Calculated properties

Compound & Space group & Case & lab value & Method & Remark & Result \\
\hline
cubic strontium cobaltate & - & - & a = 3.855 Å (cubic perovskite), density = 5.605 g/cm³ (perovskite, from unit-cell volume) & DFT (PBEsol) & - & lattice constant a 3.777 Å; density 5.998 g/cm³; mean distance to the nearest neighbour 2.045 Å; shortest distance from O to its first shell of neighbours 1.888 Å; longest distance from O to its first shell of neighbours 1.888 Å \\
antifluorite dimagnesium germanide & - & - & a = 6.384 Å (antifluorite), density = 3.08 g/cm³ (antifluorite) & DFT (PBE) & - & lattice constant a 6.422 Å; density 3.040 g/cm³; mean distance to the nearest neighbour 2.781 Å \\
ordered Ba$_{0.5}$Ca$_{0.5}$F$_2$ & R$\bar{3}$m & - & - & DFT (PBEsol) & - & lattice constant a 4.129 Å; lattice constant c 19.96 Å; density 4.282 g/cm³; mean distance to the nearest neighbour 2.407 Å; shortest distance from Ba to its first shell of neighbours 2.596 Å; longest distance from Ba to its first shell of neighbours 2.662 Å \\
ScLaSi$_2$O$_7$ & C2 & P = 4 GPa & - & DFT (PBEsol) & - & lattice constant a 6.884 Å; lattice constant b 8.625 Å; lattice constant c 4.631 Å; density 4.314 g/cm³; mean distance to the nearest neighbour 1.728 Å; shortest distance from La to its first shell of neighbours 2.316 Å \\
K$_2$BaSnO$_4$ (potassium barium tin oxide) & No. 12 & +3.6% isotropic strain within the (100) plane & - & DFT (PBEsol) & - & lattice constant a 12.17 Å; lattice constant b 3.571 Å; lattice constant c 6.716 Å; density 4.568 g/cm³; mean distance to the nearest neighbour 2.323 Å; shortest distance from Sn to its first shell of neighbours 2.059 Å \\
MoWSe$_2$Te$_2$ & - & 2D sheet & - & DFT (PBE) & - & lattice constant a 3.436 Å; lattice constant b 5.929 Å; mean distance to the nearest neighbour 2.609 Å; height between the outermost atoms 3.776 Å \\
titanium(III) oxyfluoride & R$\bar{3}$m & biaxially strained by +1% in the (0001) plane & unstrained TiOF (rutile, P42/mnm): density = 4.22 g/cm³ (X-ray density, X-ray cell) & DFT (PBEsol) & - & lattice constant a 3.482 Å; lattice constant c 17.07 Å; density 4.606 g/cm³; mean distance to the nearest neighbour 2.084 Å; shortest distance from O to its first shell of neighbours 2.009 Å; longest distance from O to its first shell of neighbours 2.057 Å \\
ScGaO$_3$ & R3c & +0.8% [11$\bar{2}$0] uniaxial strain & - & DFT (PBE) & - & lattice constant a 5.226 Å; lattice constant c 13.94 Å; density 4.889 g/cm³; mean distance to the nearest neighbour 1.980 Å; shortest distance from O to its first shell of neighbours 1.953 Å; longest distance from O to its first shell of neighbours 2.191 Å \\
WZ indium monophosphide & - & - & InP (P63mc): a = 4.142, c = 6.801 Å (nanostructure, X-ray diffraction); InP (zincblende, F-43m): density = 4.78 g/cm³ & DFT (PBE) & - & lattice constant a 4.207 Å; lattice constant c 6.901 Å; density 4.578 g/cm³; mean distance to the nearest neighbour 2.578 Å; shortest distance from In to another atom 2.578 Å \\
In2Al3N5 & R3m & +2% biaxial strain in the (0001) plane & - & DFT (PBEsol) & - & lattice constant a 3.323 Å; lattice constant c 40.07 Å; density 4.949 g/cm³; mean distance to the nearest neighbour 1.943 Å; shortest distance from Al to its first shell of neighbours 1.864 Å; longest distance from Al to its first shell of neighbours 2.002 Å \\
Ga$_7$N$_2$P$_5$ & R3m & biaxially strained by +0.5% in the (0001) plane & - & DFT (PBEsol) & - & lattice constant a 3.690 Å; lattice constant c 62.81 Å; density 4.513 g/cm³; mean distance to the nearest neighbour 2.189 Å; shortest distance from Ga to its first shell of neighbours 1.933 Å; longest distance from Ga to its first shell of neighbours 2.348 Å \\
elemental sulfur & P3$_1$21 & - & - & DFT (PBE) & doubtful & lattice constant a 5.171 Å \\
Mo2SeTe3 & P-3m1 & P-3m1 order with 20% unlike pairs & - & rev-vdW-DF2 & - & lattice constant a 3.486 Å; lattice constant c 27.70 Å; density 7.445 g/cm³; mean distance to the nearest neighbour 2.677 Å \\
Fe$_2$BiScO$_6$ & R3 & biaxially strained by -1.5% in the (0001) plane & - & DFT-LDA & - & lattice constant a 5.154 Å; lattice constant c 13.65 Å; density 7.324 g/cm³; mean distance to the nearest neighbour 1.957 Å; shortest distance from Bi to its first shell of neighbours 2.296 Å; longest distance from Bi to its first shell of neighbours 2.400 Å \\
CrRuSr$_3$O$_7$ & Amm2 & - & - & PBE+U & - & lattice constant a 5.547 Å; lattice constant b 5.547 Å; lattice constant c 20.71 Å \\
Sn$_2$CuAg$_5$ & Immm & biaxially strained by +0.8% in the (010) plane & - & DFT (PBE) & - & lattice constant a 3.642 Å; lattice constant b 4.290 Å; lattice constant c 20.70 Å; density 8.629 g/cm³; mean distance to the nearest neighbour 2.827 Å; shortest distance from Sn to its first shell of neighbours 3.020 Å \\